Computed values

## cubic Nb-Mo-Ni compound Nb2MoNi [Fm-3m]
SOGGA11 results
remark: without LO-TO splitting
highest optical phonon frequency at Γ: 197 cm⁻¹

## rhombohedral hafnium vanadium chromium carbide HfV2CrC4 [R3m]
PBEsol results
density of states N(E) averaged over approximately E_F ± 0.2 eV: 0.565 states/eV per atom
spin polarization around the Fermi energy: 16.35 %
largest atomic spin magnetic moment: 1.109 μ_B

## T′-lanthanum cuprate, +1.8% [001]/[110] shear strain
PET-OMat-S (machine-learned potential) results
total energy per atom referenced to zero strain: 0.573 meV atom⁻¹
shear stress component: 0.692 GPa

## Hg2Zn3STe4 [R3m]
r²SCAN results
atomic volume: 29.3 A^3/atom

## trigonal Nb-Mo-Ni compound Nb4Mo3Ni2 [P-3m1], ε = -2.25% along [1-100], all other strain components zero
SevenNet-l3i5 (machine-learned potential) results
total energy per atom referenced to zero strain: 6.242 meV atom⁻¹
uniaxial normal stress (compression negative): -5.741 GPa

## LiHfRhPb [F-43m]
LDA (VWN) results
calculated minimum direct energy gap: 1.476 eV

## hexagonal Ni3In
mBEEF results
magnetic moment: 0.30 Bohr magnetons per atom

## GdVO4 [I41/amd], +1.5% biaxial strain in the (100) plane
DD-RSH-CAM results
largest atomic spin magnetic moment: 6.921 μ_B

## orthorhombic rubidium gold sulfide RbAuS2 [Cmcm]
HSE06 results
electron band mass: 0.57 mₑ

## triclinic C16H16N2S4 [P-1]
r2SCAN+D3(BJ) results
formation energy: -0.03 eV per atom

## monoclinic PO2 [P21/c]
rMGGAC results
harmonic mean of the directional hole effective masses: 1.878 mₑ

## tetragonal Ce-Sc-Ni-Bi compound CeScNi2Bi2 [P-4m2]
r²SCAN results
density of states N(E) averaged over approximately E_F ± 0.2 eV: 0.360 states/eV per atom
spin polarization around the Fermi energy: 69.50 %
largest atomic spin magnetic moment: 0.873 μ_B

## monoclinic Y3AsS [P21/m]
r2SCAN+SOC results
remark: doubtful: it includes the strain energy of another functional's geometry
formation energy: -1.59 eV per atom

## hexagonal Fe-Al compound FeAl5 [P-62m]
PBEsol results
calculated density: 3.749 g/cm3
average distance from each atom to its closest neighbor: 2.633 Å
a-axis length: 4.704 Å
unit-cell edge length c: 4.410 Å
⟨d_NN⟩ (Fe site, 12-fold coordination): 2.687 Å

## rhombohedral radium palladium chloride RaPdCl6 [R-3m]
r²SCAN results
atomic volume: 26.4 A^3/atom

## tetragonal Cu-Au-Sn compound CuAuSn [I4/mmm], uniaxially strained by +3.6% along [100]
r²SCAN results
unit-cell edge length c: 12.60 Å
calculated density: 11.44 g/cm3
average distance from each atom to its closest neighbor: 2.672 Å
shortest Au–X distance (X in the first shell): 2.622 Å
largest Au–ligand distance in the first coordination shell: 2.971 Å
mean ε_trans: -1.056 %

## Al2Te3 [I41md]
PBEsol results
electron band mass: 0.36 mₑ

## monoclinic Ag-Cu-Al compound Ag2CuAl9 [C2/m]
PBEsol results
calculated density: 4.543 g/cm3
average distance from each atom to its closest neighbor: 2.753 Å
a-axis length: 13.57 Å
b-axis lattice constant: 5.758 Å
unit-cell edge length c: 4.884 Å
conventional unit cell angle β: 90.77 °

## tetragonal europium copper silicide EuCu2Si2 [I4/mmm], external pressure of 4 GPa
PBEsol results
(V − V_0)/V_0: -3.393 %

## monoclinic hafnium tantalum vanadium carbide HfTaV2C4 [C2/m]
PBEsol results
formation energy: -0.64 eV per atom

## monoclinic silver lanthanum gallium oxide Ag3LaGa2O6 [C2/m], uniaxially strained by +2% along [100]
HSE06 results
calculated minimum direct energy gap: 2.222 eV
harmonic mean of the directional hole effective masses: 1.219 mₑ
total energy per atom referenced to zero strain: 2.545 meV atom⁻¹
uniaxial normal stress (compression negative): 2.891 GPa

## tetragonal La2P4O8BrCl [I4/mmm]
PBEsol results
formation energy: -1.61 eV per atom

## orthorhombic monochlorosilane [Cmc21], external pressure of 1 GPa
LDA results
remark: doubtful
harmonic mean of the directional hole effective masses: 1.374 mₑ

## hexagonal vanadium ditelluride [P-6m2], lattice parameters set to MoTe2 values
mBEEF results
magnetic moment: 0.33 Bohr magnetons per atom

## chromium gallium carbide MAX phase, (0001)-plane biaxial strain: -3%, cell clamped out of plane
PBEsol results
R at 589 nm: 43.58 %
index of refraction n for 589 nm light: 4.102
Im(ñ) at 589 nm: 1.747
index of refraction n for 193 nm light: 2.125
Im(ñ) at 193 nm: 3.535

## trigonal Ga5Al3Se5S3 [P3m1], external pressure of 1.5 GPa
LDA results
electron band mass: 0.48 mₑ

## hexagonal Pd-Au-Sn compound Pd5AuSn3 [P63/mcm], external pressure of 2.5 GPa
PET-OMAD-S (machine-learned potential) results
atomic volume: 16.5 A^3/atom

## rhombohedral Ru-Al-Co compound Ru3AlCo3 [R3m], uniaxially strained by -1.2% along [0001]
SevenNet-0 (machine-learned potential) results
remark: not the ground state
total energy per atom referenced to zero strain: 1.354 meV atom⁻¹
uniaxial normal stress (compression negative): -2.799 GPa

## orthorhombic titanium vanadium oxide Ti3VO8 [Immm], (100) in-plane biaxial strain of -0.75%
r²SCAN results
atomic volume: 10.2 A^3/atom

## triclinic Sc2GeSe4 [P1], P1 site ordering, fraction of unlike pairs = 61%
HSE06 results
formation energy: -1.40 eV per atom

## MnSO4 [Cmcm], +3% shear strain between [010] and [100]
LDA+U results
largest atomic spin magnetic moment: 4.645 μ_B
measured: MnSO4 (Cmcm): ordered moment 4.8 μB (for Mn, at 4.2 K, by neutron diffraction, on a polycrystal)

## cubic SrBaHfVO6 [F-43m]
PBEsol results
magnetic moment: 0.10 Bohr magnetons per atom